| formula | symmetry | observed | method | remark | enthalpy of formation [eV atom⁻¹] |
|---|---|---|---|---|---|
| γ-CuBr | F-43m | formation enthalpy -105 kJ/mol (single crystal, 298.15 K) | PBE0 | - | -0.52 |
| monoclinic V6O13 | C2/m | formation enthalpy -4440.5 kJ/mol (298 K) | MS2 | - | -2.47 |
| monoclinic AsSeI | P2_1/c | - | r2SCAN+rVV10 | - | -0.18 |
| cubic NaClO3 | - | formation enthalpy -366 kJ/mol (298 K) | vdW-DF2 | - | -0.71 |
| KCl | - | formation enthalpy -104.4 kcal/mol, or -2.264 eV/atom (from solid metal and gaseous halogen) | BLYP | - | -2.08 |
| orthorhombic SbSBr | Pnma | - | BLYP | it relaxed far from the starting structure | -0.43 |
| tetragonal AlNdGe | I4_1md | - | PBE+D3 | - | -0.71 |
| calcite-type FeBO3 | R-3c | - | PBE+U | - | -2.17 |
| perovskite OsNaO3 | - | - | rev-vdW-DF2 | - | -1.39 |
| tetragonal EuLi2GeS4 | I-42m | - | hybrid DFT (HSE06) | - | -1.37 |
| gamma′-Fe4N | - | formation enthalpy -11.088 kJ/mol (298 K) | PET-OMATPES (a learned potential that was trained on r2SCAN), at its own relaxed structure and not DFT's | - | -0.07 |
| B2 ZrCo | Pm-3m | formation enthalpy -71.6 kJ/mol (298 K, direct synthesis calorimetry) | MACE-MPA-0 (a learned potential that was trained on PBE), at its own relaxed structure and not DFT's | - | -0.28 |
| chalcopyrite FeAgSe2 | I-42d | - | DFT (PBEsol) | - | -0.10 |
| cementite (Fe3C) | Pnma | formation enthalpy 25.1 kJ/mol (298 K) | BEEF-vdW | - | 0.10 |
| cattierite (CoS2) | - | formation enthalpy -153.1 kJ/mol (cubic, 298 K) | DFT (r2SCAN) | - | -0.46 |
| FeB-type NiY | - | - | optB86b-vdW | - | -0.47 |
| orthorhombic LuLa3Se6 | Pnnm | - | r2SCAN+rVV10 | - | -2.31 |
| Bi2Ga4O9 | Pbam | - | vdW-DF-cx | - | -1.73 |
| defect chalcopyrite In2ZnTe4 | - | - | revTPSS | - | -0.32 |
| perovskite ZnKF3 | - | - | LAK | - | -2.98 |
| Nowotny–Juza ZnLiP | - | - | vdW-DF3-opt2 | - | -0.58 |
| rock-salt BaO | Fm-3m | formation enthalpy -548 kJ/mol (quoted experimental value) | HSEsol | - | -2.64 |
| orthorhombic MgCs2Ge3Se8 | P2_12_12_1 | - | DFT (PBEsol) | - | -0.70 |
| monoclinic Li2MoO6Te | P2_1/c | - | RPBE | - | -1.68 |
| cubic Bi4Pd3Ce3 | I-43d | - | DFT-LDA | - | -0.79 |
| red bronze Mo3KO9 | C2/m | - | BLYP | it relaxed far from the starting structure | -2.16 |
| orthorhombic SnGaKSe4 | I222 | - | hybrid DFT (HSE06) | - | -0.82 |
| monoclinic CeNaP2Se6 | P2_1/c | - | optB88-vdW | - | -0.77 |
| orthorhombic BeSiN2 | Pna2_1 | - | HSE06+D3 | - | -1.42 |
| alpha-Bi2O3 | P2_1/c | formation enthalpy -574 kJ/mol (monoclinic, 298 K) | r2SCAN+rVV10, corrected for spin-orbit coupling | - | -1.18 |
| Lu5Sn3 | P63/mcm | - | r2SCAN+D3 | - | -0.77 |
| strontianite (SrCO3) | - | formation enthalpy -1218 kJ/mol (strontianite, 298 K) | B3LYP | - | -2.44 |